MS-B86bl gives NaSr2AcTe2Se2 [P2/m, monoclinic] a volume of 35 Å³ per atom.
mBJ predicts that zinc-blende ZnO has a calculated smallest direct gap of 2.500 eV. Experiment gives it a band gap of 3.27 eV (zinc blende).
SOGGA predicts that TaVCu6Zn4 [I4/mmm, tetragonal] (at 5 gigapascals) has a density of states within about 0.4 eV of the Fermi level of 0.475 states/eV per atom.
rev-vdW-DF2+SOC gives CrRh2Sn [I4/mmm] (+2% uniaxial strain along [110], other dimensions held) a density of states within about 0.4 eV of the Fermi level of 0.657 states/eV per atom, a largest spin moment on one atom of 2.862 μB and a largest orbital moment on one atom, in size of 0.023 μB.
r2SCAN meta-GGA gives Ta4Nb4MnFe [Cmmm, orthorhombic] (+2.4% [010] uniaxial strain) a volume of 17 Å³ per atom.
DFT-LDA predicts that Sc3AlN4 [Cmmm] has a formation energy of -2.1 eV per atom.
r2SCAN+SOC gives Sr2PbO4-type dicadmium stannate a volume of 13 Å³ per atom. Experimentally, Cd2SnO4 (Pbam) has a volume of 12.51 Å³/atom (diffraction).
DFT (PBEsol) gives MgZnSn2As4 [I-4] a shear modulus (Hill average) of 25.93 GPa, a Young's modulus (Hill average) of 67.35 GPa, an elastic constant C11 of 76.88 GPa, an elastic constant C12 of 44.72 GPa, an elastic constant C13 of 44.46 GPa and an elastic constant C33 of 80.78 GPa.
DFT (PBEsol) predicts that ordered SrZnGe0.5Sn0.5 [P-6m2, hexagonal] (with the lattice vectors of Ba2Zn2GeSn) (remark: doubtful) has a density of states within about 0.2 eV of the Fermi level of 0.301 states/eV per atom, a Drude plasma energy (mean over directions) of 2.199 eV, a Drude plasma energy (in the basal plane) of 2.582 eV and a Drude plasma energy (along c) of 1.080 eV.
DFT-LDA gives Pd3TeSe5 [P3m1, trigonal] (remark: doubtful: it includes the strain energy of another functional's geometry) a formation energy of -0.3 eV per atom.
MS2 predicts that Ti6PdAu [Pm-3] has a volume of 16 Å³ per atom.
r2SCAN meta-GGA gives FeCoNi2 [P4/mmm] (-2% biaxial strain in the (001) plane) a strain normal to the (001) plane of 1.919 %.